Computed values

Q: What does DFT-PBEsol give for ZrSiO₄ (space group No. 141) (remark: without LO-TO splitting)?
A: The highest Γ-point phonon frequency is 999 cm⁻¹.
Experiment gives it a highest zone-centre phonon of 1008 cm⁻¹ (zircon, tetragonal, Raman spectroscopy).

Q: What does DFT (r2SCAN) give for TaSnSe₄ (space group No. 10) (+4.5% uniaxial deformation along [001])?
A: The electronic density of states at the Fermi level N(E_F) is 0.472 states/eV per atom.

Q: What does DFT-PBE give for La2YLuO6 (space group P21/c) (+2% biaxial strain in the (001) plane)?
A: The ΔE vs. the undeformed cell is 8.585 meV per atom and the average in-plane stress (tensile positive) is 4.564 GPa.

Q: What does PBE+D3 give for BiSb₃S₆ (space group No. 160)?
A: The orientationally averaged effective hole mass (harmonic average) is 0.275 m_e, the modulus of rigidity (Hill average) is 22.33 GPa, the Hill Young's modulus E_H is 54.65 GPa, the C11 is 94.79 GPa and the C12 is 26.44 GPa.

Q: What does DFT-PBE give for Li₂Ag₃In₃ (space group No. 8) (-1.5% (001) biaxial strain)?
A: The calculated E_gap is 0.0 eV.

Q: What does DFT (r2SCAN) give for Na₂BiAsSnS₆ (space group No. 143)?
A: The effective mass of electrons is 0.45 m_e.

Q: What does rev-vdW-DF2 give for AlBN₂ (space group No. 187)?
A: The a is 2.874 Å, the c is 20.78 Å, the density is 2.205 g/cm^3 and the mean nearest-neighbor separation is 1.660 Å.

Task: estimate the DFT (LDA) result for FeAsS (space group P21/c) (+2% biaxial strain in the (100) plane, other dimensions held) (remark: doubtful).
Answer: effective mass of electrons 0.94 m_e

Q: What does PBE+D3 give for Zn (space group P6/mmm)?
A: The volume is 15 Å³/atom.
When Zn (P63/mmc) is measured, the volume is 15.21 Å³/atom (diffraction).

Q: What does DFT-PBEsol give for Sc₂InGaS₆ (space group No. 8) (+1% (001) biaxial strain)?
A: The largest In–ligand distance in the first coordination shell is 2.803 Å and the strain perpendicular to the (001) plane is -0.811 %.

Task: estimate the PET-OMat-S (machine-learned potential) result for HfGe5N8 (space group I-4) (remark: without LO-TO splitting).
Answer: highest Γ-point phonon frequency 838 cm⁻¹

Task: estimate the r²SCAN+SOC result for MoZrN₂ (space group No. 187) (remark: doubtful).
Answer: avg. Fermi velocity v_F 2.567 10⁵ m/s

Q: What does DFT-PBEsol give for Au3Ag3Sn2 (space group Pmm2)?
A: The a is 3.028 Å, the b is 9.398 Å, the c is 5.309 Å, the density is 12.66 g/cm^3, the mean nearest-neighbor separation is 2.883 Å and the shortest Ag–X distance (X in the first shell) is 2.834 Å.

Task: estimate the LDA+U result for SrTi2B2O7 (space group R32) (+3% uniaxial strain along [11-20]).
Answer: calculated E_gap 0.3 eV

Task: estimate the DFT-PBEsol result for SrMgFeH₆ (space group No. 216) (at the lattice parameters of CaMgFeH₆) (remark: without LO-TO splitting).
Answer: highest Γ-point phonon frequency 1797 cm⁻¹

Q: What does hybrid DFT (HSE06) give for Ba2SrHf3O9 (space group P4/mmm)?
A: The calculated minimum vertical band gap is 5.407 eV.

Task: estimate the DFT-PBE result for TaSiC₂ (space group No. 156).
Answer: N(E) within ~0.4 eV of E_F 0.286 states/eV per atom

Q: What does HSE06@PBE give for K₄Li₂AsP (space group No. 38) (+1.5% (001) biaxial strain)?
A: The calculated E_gap is 1.3 eV.

Task: estimate the SevenNet-l3i5 (machine-learned potential) result for Y₃Sc₄N₇ (space group No. 8) (-3% (001) biaxial strain).
Answer: volume 12 Å³/atom

Task: estimate the PBE0@PBE result for Sb₂Se₂Te (space group No. 166) (+2% (0001) biaxial strain).
Answer: calculated minimum vertical band gap 0.821 eV

Q: What does DFT-PBE give for ordered W₀.₅Mo₀.₅O₃ (space group No. 25) (+3% uniaxial deformation along [100])?
A: The volume is 15 Å³/atom.

Q: What does rigid-ion Morse (force field) give for Sr₃Zr₂SnO₉ (space group No. 123)?
A: The volume is 14 Å³/atom.

Task: estimate the hybrid DFT (HSE06) result for alpha-Ag₃VO₄ (-0.75% (001) biaxial strain).
Answer: calculated E_gap 2.1 eV

Q: What does hybrid DFT (HSE06) give for Ru2GeSi (space group P21) (remark: doubtful: the step to a band edge, which was taken from another method's bands, may not hold here)?
A: The calculated minimum vertical band gap is 0.673 eV.
Experimentally, RuSi0.5Ge0.5 (alloy, P213) has a band gap of 0.2 eV (electrical transport).